Simulation summary

| Formula | Symmetry | System | Theory | Remark | Result | experiment |
|---|---|---|---|---|---|---|
| NbMoRu₃Co₃ | Pm | - | SevenNet-l3i5 (machine-learned potential) | - | Voigt–Reuss–Hill shear modulus 41.77 GPa; Young's modulus E in the Hill approximation 118.5 GPa | - |
| ordered YSc₀.₅Al₀.₅N₂ | R3m | - | PET-OMat-S+D3(BJ) (machine-learned potential) | - | Voigt–Reuss–Hill shear modulus 112.9 GPa; Young's modulus E in the Hill approximation 281.0 GPa; single-crystal elastic constant C11 331.5 GPa; single-crystal elastic constant C12 125.9 GPa; single-crystal elastic constant C13 87.16 GPa; single-crystal elastic constant C33 391.1 GPa | - |
| ordered Sn₀.₁₂₅Si₀.₈₇₅ | I4̄2m | - | LDA | - | Voigt–Reuss–Hill shear modulus 54.87 GPa; Young's modulus E in the Hill approximation 135.4 GPa; single-crystal elastic constant C11 139.8 GPa; single-crystal elastic constant C12 57.00 GPa; single-crystal elastic constant C13 57.53 GPa | - |
| LaY3O6 | Pm | - | PBE | - | Voigt–Reuss–Hill shear modulus 37.56 GPa; Young's modulus E in the Hill approximation 102.5 GPa | - |
| Fe₈Co₅Pd₃ | Cmm2 | - | EAM (force field) | doubtful: it relaxed to a cell whose proportions differ from the given one's by over 8% | Voigt–Reuss–Hill shear modulus 61.40 GPa; Young's modulus E in the Hill approximation 165.6 GPa | - |
| FeCr2Te4 | Fd-3m | - | MACE-MPA-0 (machine-learned potential) | - | Voigt–Reuss–Hill shear modulus 18.69 GPa; Young's modulus E in the Hill approximation 48.87 GPa; single-crystal elastic constant C11 61.79 GPa; single-crystal elastic constant C12 32.52 GPa; single-crystal elastic constant C44 22.02 GPa; VRH Poisson's ratio 0.307 | - |
| aluminum nitride (AlN) | P6₃/mmc | - | MEAM (force field) | - | Voigt–Reuss–Hill shear modulus 145.8 GPa; Young's modulus E in the Hill approximation 363.9 GPa; relative energy vs. the wurtzite polymorph 222.7 meV atom⁻¹ | AlN (P63mc): shear modulus 131 GPa (ceramic, average over several tests, plate impact tests), Young's modulus 308 GPa (ceramic, 298 K, dense) |
| ordered Ge₀.₉Si₀.₁ | R3m | - | GFN1-xTB (tight binding) | - | Voigt–Reuss–Hill shear modulus 34.54 GPa; Young's modulus E in the Hill approximation 88.85 GPa; single-crystal elastic constant C11 119.5 GPa; single-crystal elastic constant C12 46.62 GPa; single-crystal elastic constant C13 41.71 GPa; single-crystal elastic constant C33 124.4 GPa | - |
| zinc-blende InSb | F-43m | - | MS2 | - | Voigt–Reuss–Hill shear modulus 18.42 GPa; Young's modulus E in the Hill approximation 48.31 GPa; single-crystal elastic constant C11 59.95 GPa; single-crystal elastic constant C12 34.01 GPa; single-crystal elastic constant C44 23.31 GPa; VRH Poisson's ratio 0.311 | shear modulus 22.1 GPa (isotropic average of measured elastic constants), Young's modulus 61.9 GPa (zincblende, isotropic polycrystal average), C11 69.18 GPa (sphalerite, single crystal, extrapolated to 0 K), C12 36.7 GPa (single crystal, 298 K, adiabatic), C44 30.2 GPa (ZnS type, single crystal, adiabatic), Poisson's ratio 0.27 (sphalerite) |
| iron disulfide (FeS₂) | Pnnm | in the unit cell of FeSe₂ | PBEsol | - | Voigt–Reuss–Hill shear modulus 77.86 GPa; Young's modulus E in the Hill approximation 157.2 GPa; VRH Poisson's ratio 0.009; vL (polycrystal) 6.138 km/s; polycrystalline shear wave velocity 4.320 km/s | unstrained FeS2 (pyrite, Pa-3): shear modulus 132.5 GPa (isotropic polycrystalline average), Young's modulus 286.8 GPa (298 K, average value), Poisson's ratio 0.15, longitudinal speed of sound 8.1 km/s (isotropic polycrystalline average), transverse speed of sound 5.18 km/s (isotropic polycrystalline average) |
| Pt₆GeSi₂ | P6̄ | - | PET-OMAD-S (machine-learned potential) | - | Voigt–Reuss–Hill shear modulus 45.65 GPa; Young's modulus E in the Hill approximation 128.0 GPa; single-crystal elastic constant C11 283.9 GPa; single-crystal elastic constant C12 228.0 GPa; single-crystal elastic constant C13 181.4 GPa; single-crystal elastic constant C33 238.4 GPa | - |
| Pb3Si | P-4m2 | - | PET-OMAD-S (machine-learned potential) | - | Voigt–Reuss–Hill shear modulus 10.71 GPa; Young's modulus E in the Hill approximation 29.17 GPa; single-crystal elastic constant C11 48.85 GPa; single-crystal elastic constant C12 25.16 GPa; single-crystal elastic constant C13 30.87 GPa; single-crystal elastic constant C33 45.43 GPa | - |
| HfSiC₂ | P4̄m2 | - | PBEsol | - | Voigt–Reuss–Hill shear modulus 37.87 GPa; Young's modulus E in the Hill approximation 106.0 GPa; single-crystal elastic constant C11 324.4 GPa; single-crystal elastic constant C12 64.75 GPa; single-crystal elastic constant C13 131.5 GPa; single-crystal elastic constant C33 283.5 GPa | - |
| ZnTeO₄ | P2/c | - | CHGNet 0.3.0 (machine-learned potential) | - | Voigt–Reuss–Hill shear modulus 34.81 GPa; Young's modulus E in the Hill approximation 93.43 GPa; VRH Poisson's ratio 0.342; vL (polycrystal) 4.866 km/s; polycrystalline shear wave velocity 2.385 km/s; ΘD (elastic) 352.1 K | - |
| Ca4SbAs | I4mm | - | PBE+D3 | - | Voigt–Reuss–Hill shear modulus 29.39 GPa; Young's modulus E in the Hill approximation 69.79 GPa; single-crystal elastic constant C11 69.09 GPa; single-crystal elastic constant C12 16.03 GPa; single-crystal elastic constant C13 16.84 GPa; single-crystal elastic constant C33 102.3 GPa | - |
| ZrFe₆Si₆ | P6/mmm | - | PET-OMat-S (machine-learned potential) | not the ground state | Voigt–Reuss–Hill shear modulus 91.34 GPa; Young's modulus E in the Hill approximation 234.8 GPa; single-crystal elastic constant C11 282.5 GPa; single-crystal elastic constant C12 152.8 GPa; single-crystal elastic constant C13 97.33 GPa; single-crystal elastic constant C33 386.3 GPa | - |
| vacancy-ordered double perovskite rubidium hafnium chloride | - | - | PET-OMat-S+D3(BJ) (machine-learned potential) | - | Voigt–Reuss–Hill shear modulus 6.18 GPa; Young's modulus E in the Hill approximation 16.09 GPa; single-crystal elastic constant C11 19.15 GPa; single-crystal elastic constant C12 10.72 GPa; single-crystal elastic constant C44 7.99 GPa; VRH Poisson's ratio 0.302 | - |
| InN | F-43m | - | GFN1-xTB (tight binding) | - | Voigt–Reuss–Hill shear modulus 30.69 GPa; Young's modulus E in the Hill approximation 81.34 GPa; relative energy vs. the wurtzite polymorph -9.39 meV atom⁻¹; VRH Poisson's ratio 0.325; HV (empirical estimate) 4.634 GPa; vL (polycrystal) 4.392 km/s | InN (P63mc): nanoindentation hardness 8.8 GPa (295 K, nanoindentation on the basal faces) |
| Na₂BaNBr | P4/mmm | in the unit cell of Na₂BaNI | PET-OMat-S (machine-learned potential) | - | Voigt–Reuss–Hill shear modulus 15.50 GPa; Young's modulus E in the Hill approximation 37.14 GPa; single-crystal elastic constant C11 35.87 GPa; single-crystal elastic constant C12 6.71 GPa; single-crystal elastic constant C13 14.12 GPa; single-crystal elastic constant C33 46.90 GPa | - |
| Hf6AlSiC4 | P-6m2 | - | PET-MAD-S 1.6 (machine-learned potential) | - | Voigt–Reuss–Hill shear modulus 114.9 GPa; Young's modulus E in the Hill approximation 277.5 GPa; single-crystal elastic constant C11 315.4 GPa; single-crystal elastic constant C12 83.84 GPa; single-crystal elastic constant C13 93.91 GPa; single-crystal elastic constant C33 254.8 GPa | - |
| Li₂CdSiTe₄ | I4̄ | - | MACE-MPA-0 (machine-learned potential) | - | Voigt–Reuss–Hill shear modulus 10.29 GPa; Young's modulus E in the Hill approximation 27.04 GPa; single-crystal elastic constant C11 34.59 GPa; single-crystal elastic constant C12 16.44 GPa; single-crystal elastic constant C13 21.05 GPa; single-crystal elastic constant C33 32.18 GPa | - |
| SnHgSeTe | R3m | - | PET-OMAD-S (machine-learned potential) | - | Voigt–Reuss–Hill shear modulus 12.67 GPa; Young's modulus E in the Hill approximation 35.30 GPa; single-crystal elastic constant C11 74.53 GPa; single-crystal elastic constant C12 43.56 GPa; single-crystal elastic constant C13 48.93 GPa; single-crystal elastic constant C33 65.47 GPa | - |
| In₂CuSn₃ | P6₃/mmc | - | MACE-MPA-0 (machine-learned potential) | - | Voigt–Reuss–Hill shear modulus 11.02 GPa; Young's modulus E in the Hill approximation 30.44 GPa; single-crystal elastic constant C11 57.31 GPa; single-crystal elastic constant C12 36.86 GPa; single-crystal elastic constant C13 36.58 GPa; single-crystal elastic constant C33 50.59 GPa | - |
| In₄C₃N | Pm3̄m | - | PET-OMat-S (machine-learned potential) | - | Voigt–Reuss–Hill shear modulus 74.93 GPa; Young's modulus E in the Hill approximation 190.0 GPa; single-crystal elastic constant C11 231.4 GPa; single-crystal elastic constant C12 88.92 GPa; single-crystal elastic constant C44 77.47 GPa | - |
| AlGa₂PAs₂ | Imm2 | - | PET-OMAD-S (machine-learned potential) | - | Voigt–Reuss–Hill shear modulus 38.39 GPa; Young's modulus E in the Hill approximation 97.35 GPa; VRH Poisson's ratio 0.268; HV (empirical estimate) 5.797 GPa; vL (polycrystal) 5.251 km/s; polycrystalline shear wave velocity 2.957 km/s | - |
| ordered Mg₀.₅Zn₀.₅Se | R3m | - | PET-OMAD-S (machine-learned potential) | - | Voigt–Reuss–Hill shear modulus 18.88 GPa; Young's modulus E in the Hill approximation 50.59 GPa; single-crystal elastic constant C11 82.54 GPa; single-crystal elastic constant C12 39.11 GPa; single-crystal elastic constant C13 34.53 GPa; single-crystal elastic constant C33 92.44 GPa | - |
| ZrMoCSi | R3m | - | PET-OMat-S (machine-learned potential) | - | Voigt–Reuss–Hill shear modulus 29.71 GPa; Young's modulus E in the Hill approximation 84.05 GPa; single-crystal elastic constant C11 225.4 GPa; single-crystal elastic constant C12 124.0 GPa; single-crystal elastic constant C13 135.8 GPa; single-crystal elastic constant C33 234.9 GPa | - |
| ordered GaP₀.₂₅As₀.₂₅Sb₀.₅ | Ama2 | - | MACE-MPA-0 (machine-learned potential) | - | Voigt–Reuss–Hill shear modulus 30.68 GPa; Young's modulus E in the Hill approximation 77.90 GPa | - |
| ordered Cd₀.₈Zn₀.₂O | I4/mmm | - | MACE-MPA-0 (machine-learned potential) | - | Voigt–Reuss–Hill shear modulus 44.49 GPa; Young's modulus E in the Hill approximation 119.4 GPa; single-crystal elastic constant C11 186.4 GPa; single-crystal elastic constant C12 93.89 GPa; single-crystal elastic constant C13 97.66 GPa; single-crystal elastic constant C33 182.9 GPa | - |
| InGa4PSb4 | R3m | - | PET-OMat-S (machine-learned potential) | - | Voigt–Reuss–Hill shear modulus 25.12 GPa; Young's modulus E in the Hill approximation 63.50 GPa; single-crystal elastic constant C11 79.51 GPa; single-crystal elastic constant C12 27.95 GPa; single-crystal elastic constant C13 23.91 GPa; single-crystal elastic constant C33 92.85 GPa | - |
| In₄NPSb₂ | R3m | - | PET-OMat-S (machine-learned potential) | - | Voigt–Reuss–Hill shear modulus 8.12 GPa; Young's modulus E in the Hill approximation 22.96 GPa; single-crystal elastic constant C11 51.27 GPa; single-crystal elastic constant C12 43.41 GPa; single-crystal elastic constant C13 31.52 GPa; single-crystal elastic constant C33 93.00 GPa | - |
| CoNi₃Sn₈ | P4/mmm | - | SevenNet-l3i5 (machine-learned potential) | - | Voigt–Reuss–Hill shear modulus 19.95 GPa; Young's modulus E in the Hill approximation 55.19 GPa; single-crystal elastic constant C11 104.8 GPa; single-crystal elastic constant C12 75.19 GPa; single-crystal elastic constant C13 56.56 GPa; single-crystal elastic constant C33 122.2 GPa | - |